Simulation summary

With PBEsol, we obtain for β-PbO₂(1 0 0) surface (12.5 Å thick) a theoretical minimum direct band gap of 0.300 eV.
Calculations on Ga₂AlSb₃(10-10) surface (space group P6₃mc) (3.7 Å thick) with PBEsol yield a theoretical minimum direct band gap of 1.258 eV.
Calculations on a sheet of C2N2H5Cl (space group Cmc21) (3 layers) with HSE06+D3 yield a theoretical minimum direct band gap of 4.923 eV.
Calculations on beta-TeI (space group C2/m) with revTPSS yield a theoretical minimum direct band gap of 1.035 eV. When TeI (α, P-1) is measured, the band gap is 1.3 eV (single crystal, electrical conductivity vs temperature).
With HISS+SOC, we obtain for Fr₂VOF₅(1 0 0) surface (space group I4mm) (12.7 Å thick) a theoretical minimum direct band gap of 5.509 eV.
Calculations on a slab cut parallel to the (010) plane of ordered Cd₀.₈Zn₀.₂S (thickness ≈ 10 Å, indexed as {110} in the underlying cubic cell, O substituted for the outermost S) with HSEsol yield a theoretical minimum direct band gap of 1.947 eV.
Calculations on ZnTe(11-20) surface (space group P6₄22) (11.4 Å thick) with HISS yield a theoretical minimum direct band gap of 1.425 eV. When bulk ZnTe (F-43m) is measured, the band gap is 2.26 eV.
Calculations on the (110) surface of NaLi2Sb (space group Fm-3m) (7.2 Å film) with HISS+SOC yield a theoretical minimum direct band gap of 1.021 eV.
With HSE06, we obtain for PdF₄ (space group Fdd2) a theoretical minimum direct band gap of 2.902 eV.
With HSE06, we obtain for Na₃BrI₂ (space group I4/mmm) a theoretical minimum direct band gap of 4.705 eV.
With HSEsol, we obtain for ordered Sn₀.₄Ge₀.₂Si₀.₄(1 0 0) surface (space group C2/m) (10.4 Å film with H-terminated surfaces) a theoretical minimum direct band gap of 0.618 eV.
With HISS, we obtain for SrPb₂Te₃(10-10) surface (space group P-3m1) (11.9 Å thick) a theoretical minimum direct band gap of 1.462 eV.
With HSE06, we obtain for ScInS₂(11-20) surface (space group P6₃/mmc) (3.7 Å thick) a theoretical minimum direct band gap of 3.101 eV.
Calculations on Y₂CBr₂ (space group R-3m) with HSE06+D3 yield a theoretical minimum direct band gap of 1.697 eV and a directional harmonic mean hole mass ⟨1/mh*⟩⁻¹ of 0.919 m_0.
With PBEsol, we obtain for PdTl₂Br₂Cl₄(1 0 0) surface (space group I4/mmm) (10.4 Å thick) a theoretical minimum direct band gap of 0.754 eV.
Calculations on a two-dimensional structure of ordered InSe₀.₇₅S₀.₂₅ (space group Pm) (1-layer) with HSE06+D3 yield a theoretical minimum direct band gap of 2.487 eV.
Calculations on MgZn₃S₃Se(11-20) surface (space group P3m1) (5.8 Å thick) with HSE06 yield a theoretical minimum direct band gap of 3.618 eV.
Calculations on the (110) surface of SrCaGe (space group F-43m) (10.4 Å film) with HSE06 yield a theoretical minimum direct band gap of 0.806 eV.
Calculations on a two-dimensional structure of RhTeBr (space group P3m1) (2 layers thick) with HISS yield a theoretical minimum direct band gap of 2.445 eV.
Calculations on MgTe(0 1 0) surface (space group Pmmn) (21.0 Å thick) with PBEsol yield a theoretical minimum direct band gap of 2.334 eV. When bulk MgTe (F-43m) is measured, the band gap is 3.6 eV.
Calculations on a two-dimensional structure of CdAt₂ (space group R-3m) (3 layers thick) with HSE06+D3 yield a theoretical minimum direct band gap of 2.448 eV and a directional harmonic mean hole mass ⟨1/mh*⟩⁻¹ of 0.585 m_0.
With HSE06, we obtain for K₂Hg₂AsSb(11-20) surface (space group P3m1) (9.3 Å thick) a theoretical minimum direct band gap of 1.462 eV.
With HISS, we obtain for the (100) surface of LaCuO3 (space group P21/c) (12.8 Å film) a theoretical minimum direct band gap of 3.477 eV.
With HSE06, we obtain for SrMgGe (space group Pnma) a theoretical minimum direct band gap of 0.418 eV.